{"compound": "rucklidgeite (PbBi₂Te₄)", "space_group": "R3̄m, no. 166", "method": "r2SCAN+rVV10", "a [angstrom]": 4.448, "lattice parameter c [angstrom]": 42.82, "theoretical density [g/cm^3]": 7.710, "average nearest-neighbor distance [angstrom]": 3.135, "average interlayer distance d [angstrom]": 14.27, "observed": "a = 4.439, c = 41.733 Å (powder X-ray diffraction), density = 7.92 g/cm³ (trigonal)"}
{"compound": "C54 TiSi2", "space_group": "Fddd", "system": "(100) surface, 4.8 Å film", "method": "PBEsol", "work function [eV]": 3.95, "observed": "TiSi2 (Fddd): work function = 3.95 eV"}
{"compound": "SnSb2S2Te2", "space_group": "R3m", "system": "P substituting for Te (3-fold site), 1 in 8", "method": "PET-MAD-S 1.6 (machine-learned potential)", "remark": "doubtful: it includes the strain energy of another functional's geometry", "energy of substitution [eV]": 0.51}
{"compound": "TaSnS₂(112̄0) slab", "space_group": "P6₃/mmc, no. 194", "system": "8.2 Å thin film", "method": "r2SCAN+rVV10", "computed VBM–CBM gap [eV]": 0.00, "observed": "bulk TaSnS2 (P63/mmc): band gap = 0 eV (a metal, no gap)"}
{"compound": "wurtzite CdS", "space_group": "P63mc", "method": "PBE", "remark": "doubtful: it includes the strain energy of another functional's geometry", "formation energy from the elements [eV/atom]": -0.62, "observed": "formation enthalpy = -161.9 kJ/mol (greenockite, 298.15 K)"}
{"compound": "PbSn₂SSe₂", "space_group": "P3m1, no. 156", "method": "PBEsol", "G_Hill [GPa]": 31.96, "Young's modulus E in the Hill approximation [GPa]": 80.70, "elastic stiffness coefficient c11 [GPa]": 97.29, "elastic stiffness coefficient c12 [GPa]": 28.92, "elastic stiffness coefficient c13 [GPa]": 43.93}
{"compound": "MgMnZn₂Cl₈", "system": "isolated sheet", "method": "PBEsol", "max. atomic spin moment m_s [μ_B]": 4.416}
{"compound": "Ga₃As₂Sb", "space_group": "P3m1, no. 156", "system": "Si_Sb center (site 2 of 2), 1/6 substitution", "method": "rSCAN", "computed energy separation between the highest filled and lowest empty states [eV]": 0.000}
{"compound": "Mg₃ZnO₄", "space_group": "R3̄m, no. 166", "system": "neutral V_Zn center, 32-atom cell, μ_i = μ_i(pure element)", "method": "PBE", "energy of formation [eV]": 5.17}
{"compound": "Ru₃Ga(0001) slab", "space_group": "P6₃/mmc, no. 194", "system": "10.8 Å thin film", "method": "PBE", "D(E) averaged from about 0.2 eV below to about 0.2 eV above E_F [states/eV per atom]": 1.318}
{"compound": "PbSnS₂", "space_group": "Amm2, no. 38", "method": "r2SCAN", "mean atomic volume [Å³/atom]": 25.5}
{"compound": "Co₃AlFe₂", "space_group": "P3̄m1, no. 164", "method": "EAM (force field)", "mean atomic volume [Å³/atom]": 11.9}
{"compound": "MnFeNi₂(110) slab", "space_group": "Pmmm, no. 47", "system": "4.2 Å thin film", "method": "PBE", "average nearest-neighbor distance [angstrom]": 2.386, "height difference between the highest and lowest nuclei in the film [angstrom]": 2.472, "closest atom–atom distance [angstrom]": 2.349}
{"compound": "Pb₅S₄Te(010) slab", "space_group": "C2/m, no. 12", "system": "4.3 Å thin film", "method": "HSE06", "valence band maximum below the vacuum level [eV]": 5.21}
{"compound": "diamond cubic elemental silicon", "method": "RPBE", "incompressibility [GPa]": 85, "observed": "bulk modulus = 99 GPa (experimental reference value)"}
{"compound": "Cd₃SnS₄", "space_group": "Cmmm, no. 65", "system": "As_S center (next to 4 Cd and 2 Sn), As doping level: 25%", "method": "LAK", "remark": "doubtful: the average over energy may be far from the value at the Fermi level itself, and can even change the other way", "D(E) averaged from about 0.4 eV below to about 0.4 eV above E_F [states/eV per atom]": 0.150}